Simulation summary

With LAK, we obtain for T′-Pr2CuO4 (I4/mmm) a magnetic moment of 0.5 μB per atom.
Calculations on Eu2CoSi2O7 (P-421m) with PBE+U yield a lattice constant a of 8.104 Å and a lattice constant c of 5.230 Å.
With r2SCAN, we obtain for Pt1 W3 (Cmmm, orthorhombic) (at 4.5 gigapascals) a volume of 16 Å³ per atom.
Calculations on Ga2SiTe (P3m1) (+2% biaxial strain in the (0001) plane) with r²SCAN+rVV10 yield an energy relative to the unstrained cell of 8.994 meV/atom and a mean in-plane stress, positive in tension of 2.520 GPa.
Calculations on O4 Ti1 W1 (Cmmm, orthorhombic) (+2.4% strain along [010], no Poisson relaxation) with PBEsol yield a mean distance to the nearest neighbour of 1.985 Å, a shortest distance from W to its first shell of neighbours of 1.960 Å and a longest distance from W to its first shell of neighbours of 2.034 Å.
With PBEsol, we obtain for Cd2 S1 Se1 (P3m1, trigonal) a formation energy of -0.6 eV per atom.
With PBEsol, we obtain for O6 Sr2 Ti1 Zr1 (P4/mmm, tetragonal) a formation energy of -3.3 eV per atom.
With PBEsol, we obtain for In2Ga4As5Sb (P3m1) (+1% uniaxial strain along [11-20]) an energy relative to the unstrained cell of 0.623 meV/atom and a uniaxial stress, positive in tension of 0.841 GPa.
Calculations on PbCdSeTe (R3m) with PBE+D3(BJ) yield a hole mass (harmonic mean over directions) of 0.742 m_e.
Calculations on Al4 As3 O16 P1 (I-4, tetragonal) with PBE+D3 yield a theoretical band gap of 4.5 eV.
With HSEsol, we obtain for Ga1 N2 Sb1 (R3m, rhombohedral) a theoretical smallest direct gap of 0.935 eV.
Calculations on an atomically thin sheet of Ga2 Se1 Te1 with LDA (remark: doubtful) yield an ionization energy of 5.4 eV.
Calculations on a sheet of SnCdS2 with vdW-DF-cx yield a hole mass (harmonic mean over directions) of 0.653 m_e.
With PBEsol, we obtain for Hg2 Se1 Te1 (R3m, rhombohedral) (at 1.5 gigapascals) a lattice constant a of 4.434 Å, a lattice constant c of 21.73 Å, a density of 8.183 g/cm³, a mean distance to the nearest neighbour of 2.674 Å, a shortest distance from Hg to its first shell of neighbours of 2.627 Å and a longest distance from Hg to its first shell of neighbours of 2.791 Å.
With LAK, we obtain for Mg2VO4 (Fd-3m) (no spin) (remark: doubtful: the average over energy may be far from the value at the Fermi level itself, and can even change the other way) a density of states within about 0.4 eV of the Fermi level of 0.608 states/eV per atom.
Calculations on α-W (+1% biaxial strain parallel to (001)) with PBE yield a volume of 16 Å³ per atom. In the lab, unstrained W (Im-3m) shows a volume of 15.85 Å³/atom (diffraction).
With GFN1-xTB (tight binding), we obtain for Si5 Sn1 (P2/m, monoclinic) (remark: without LO-TO splitting) a highest zone-center phonon of 488 cm⁻¹.
With PBE, we obtain for Ag1 Cd1 In1 Sb2 (Cmc2_1, orthorhombic) (-1% biaxial strain parallel to (001)) a density of states within about 0.2 eV of the Fermi level of 0.365 states/eV per atom, an energy relative to the unstrained cell of 1.340 meV/atom and a mean in-plane stress, positive in tension of -0.799 GPa.
With PBEsol, we obtain for Cr1 S4 Ta1 (Cmmm, orthorhombic) (uniaxially strained by -1.5% along [010]) a lattice constant a of 7.990 Å, a lattice constant b of 8.035 Å, a lattice constant c of 3.408 Å, a density of 5.483 g/cm³, a mean distance to the nearest neighbour of 2.327 Å and a shortest distance from Cr to its first shell of neighbours of 2.300 Å.
With PBE, we obtain for Co (Fm-3m) (no spin) a lattice constant a of 3.450 Å, a density of 9.536 g/cm³ and a mean distance to the nearest neighbour of 2.439 Å. In the lab, Co (fcc (β), Fm-3m) shows a = 3.55 Å (293 K). In the lab, Co (fcc, Fm-3m) shows a density of 8.8 g/cm³ (298 K).
Calculations on Al6 Ta1 Ti1 (C2/m, monoclinic) (+2% biaxial strain parallel to (001)) with WC yield a theoretical band gap of 0.0 eV.
With r2SCAN, we obtain for Hf3NbO8 (P2/m) (remark: doubtful) a density of states within about 0.4 eV of the Fermi level of 0.236 states/eV per atom.
Calculations on As1 In4 P3 (Cm, monoclinic) with GW (G0W0@PBE) yield a theoretical smallest direct gap of 0.884 eV.
With PBE, we obtain for B1 Co1 Pd1 (Fdd2, orthorhombic) a theoretical gap between filled and empty bands at the mesh's k-points, which can be wider than the band gap (0 if under 0.1 eV) of 0.00 eV.